Compound	Symmetry	Case	Theory	Remark	Calculated VBM–CBM gap [eV]	lab value
GeTc2O6	P42/mnm	-	r²SCAN	-	1.16	-
BiAlBr6	P-1	-	HSE06	-	3.64	-
Tl2AgAsS4	C2/c	-	HSE06	-	2.39	-
Cs3Au3SbAs	R3m	-	HSE06	-	1.83	-
PrB3	P2/m	no spin	PBE	4f levels left out	0.00	-
ordered LiTa0.5Nb0.5Se2	P-6m2	-	r2SCAN+rVV10	-	0.77	-
CsCoF4	Pmma	-	r2SCAN+U	-	2.80	-
Ba2Rh4CdGa	P-3m1	-	r2SCAN+rVV10	-	0.00	-
thorium(IV) selenite	C2/c	-	DD-r2SCANH with spin-orbit coupling	-	7.20	-
Na2PtGe	Cmcm	-	r²SCAN	-	0.00	-
Be11C4N2	I4/mmm	-	r²SCAN	-	2.13	-
HgInF5	Pmmm	-	HSE06	-	3.00	-
LiVIr2	Fm-3m	-	HSE06	-	0.00	-
graţianite (Bi2MnS4)	-	-	r2SCAN+rVV10	-	1.23	-
ScP5	P21/m	-	HSE06	-	0.78	-
U2W3Si4	P21/c	-	r²SCAN	-	0.00	-
BaBi2O6	P-31m	-	HSE06	-	2.85	band gap = 2.6 eV (powder, 295 K, diffuse reflectance)
RbAg3S2	P-3m1	-	HSE06	-	2.61	-
NbIBr3	C2/m	-	HSE06	-	0.49	-
PbVO3	P4mm	-	HSE06	-	3.14	-
BaCeAc3O7	R3m	-	HSE06	-	2.60	-
TaRe2P2	P63/mmc	-	PBE	-	0.00	-
NaBaInAs2	I-4m2	-	HSEsol	-	0.21	-
hollandite-type AgMn4O8	-	-	r²SCAN	-	0.00	-